Tb2Ti2O7 (Fd-3m): theory against experiment

Density. Calculations give 6.79 g/cm³ with r2SCAN+rVV10, 6.74 g/cm³ with r2SCAN, 6.93 g/cm³ with HSEsol and 6.78 g/cm³ with HSE06. In the lab it is 6700 kg/m³, or 6.7 g/cm³.

C44. Calculations give 108 GPa with r2SCAN. In the lab it is 97.25 GPa (single crystal, 300 K, resonant ultrasound spectroscopy) and 97.2 GPa (at room temperature, by resonant ultrasound spectroscopy, on a single crystal).

C12. Calculations give 129 GPa with r2SCAN. In the lab it is 134.5 GPa (single crystal, 300 K, resonant ultrasound spectroscopy).